DFT results

alpha-stannous sulfide (space group Pnma, No. 62) was studied in optB88-vdW, where its mean atomic volume equals 25.4 Å³/atom. In the lab, it shows a volume of 24.54 Å³/atom (diffraction).

Within r2SCAN, NiIr3Si2 (space group P-4m2) is found to have a mean atomic volume of 14.2 Å³/atom.

Within r2SCAN, ordered Hf₀.₅Zr₀.₅Ru (space group Fm3̄m, No. 225) is found to have a mean atomic volume of 17.1 Å³/atom.

CaNa₂P₄O₁₂ (space group P4/nbm, No. 125) was studied in PBE0, where its mean atomic volume equals 12.3 Å³/atom. As measured, it has a volume of 11.83 Å³/atom (diffraction).

Within r2SCAN, Pd₂MgY₂ (space group P4/mbm, No. 127) is found to have a mean atomic volume of 22.3 Å³/atom.

Hf4SiN3 (space group P63/mmc) was studied in r2SCAN, where its mean atomic volume equals 13.2 Å³/atom.

Within r2SCAN, InCa₂SbN₄ (space group Pmn2₁, No. 31) is found to have a mean atomic volume of 16.6 Å³/atom.

Within r2SCAN, bixbyite gadolinium sesquioxide is found to have a mean atomic volume of 15.8 Å³/atom. Measurements on it find a volume of 15.80 Å³/atom (293 K, diffraction).

Within r2SCANh, CuNiMnO4 (space group Imma) is found to have a mean atomic volume of 10.0 Å³/atom.

Y2TeS2 (space group P-3m1) was studied in HSE06+D3, where its mean atomic volume equals 25.2 Å³/atom.

Within r2SCAN, InMoTi₂ (space group Fm3̄m, No. 225) is found to have a mean atomic volume of 17.1 Å³/atom.

Within r2SCAN+rVV10, Cs₂AgBiBr₆ (caesium silver bismuth bromide) (space group Fm3̄m, No. 225) is found to have a mean atomic volume of 35.5 Å³/atom.